{"compound": "KHoS2", "space_group": "R-3m", "method": "r2SCAN+rVV10", "remark": "4f moments left out", "magnetic moment [μB/atom]": 0.00}
{"compound": "Li3Ir", "space_group": "P6/mmm", "method": "r2SCAN", "formation energy [eV/atom]": -0.11}
{"compound": "ReAl", "space_group": "P4/nmm, No. 129", "method": "PBEsol", "logarithmic mean energy of the phonons that couple [meV]": 18.1, "product of λ and the phonons' mean square energy [meV²]": 79}
{"compound": "KAuS2", "space_group": "Pmmm, No. 47", "method": "r2SCAN+rVV10", "calculated least direct gap [eV]": 1.05}
{"compound": "IrIn2", "space_group": "Fddd, No. 70", "method": "r2SCAN", "calculated band gap [eV]": 0.00}
{"compound": "Sn3SiO8", "space_group": "Cmmm, No. 65", "method": "HSE06", "calculated least direct gap [eV]": 3.32, "density [g/cm³]": 6.54, "energy above competing phases [meV/atom]": 124}
{"compound": "TiNbS6", "space_group": "Pm, No. 6", "method": "r2SCAN", "formation energy [eV/atom]": -1.03}
{"compound": "Cs2CdP2O7", "space_group": "Pnma, No. 62", "method": "r2SCAN", "calculated Kane energy of the transition across the least direct gap [eV]": 0.00}
{"compound": "NaGaSe2", "space_group": "I-42d, No. 122", "method": "PBEsol", "formation energy [eV/atom]": -0.83}
{"compound": "NaBa2CuO4", "space_group": "P4/mmm, No. 123", "system": "temperature: 300", "method": "Boltzmann equation in PET-MAD (on a structure that the potential relaxed and DFT didn't)", "free path beyond which half of the heat is carried at 300 K by the Boltzmann equation in a learned potential [nm]": 15.9}
{"compound": "Na2CaMgF6", "space_group": "P21/c, No. 14", "method": "r2SCAN", "volume [Å³/atom]": 12.6}
{"compound": "tetragonal BiOCl", "space_group": "P4/nmm", "experimental value": "volume 18.52 Å³/atom (diffraction)", "method": "optB86b-vdW", "volume [Å³/atom]": 18.8}
{"compound": "MoTe4Br", "space_group": "P-1, No. 2", "method": "HSE06 with spin-orbit coupling", "calculated band gap [eV]": 1.19}
{"compound": "rock salt ScN", "method": "DD-r2SCANH", "excess of the least direct gap over the band gap by DD-r2SCANH [eV]": 1.02}
{"compound": "Sr2CdUO6", "space_group": "P21/c, No. 14", "method": "r2SCAN", "formation energy [eV/atom]": -2.97}
{"compound": "TlCl", "space_group": "Cmcm, No. 63", "experimental value": "TlCl (CsCl type, Pm-3m): electronic permittivity 5.1 (infrared reflectivity oscillator fit)", "method": "r2SCAN", "electronic permittivity": 4.76}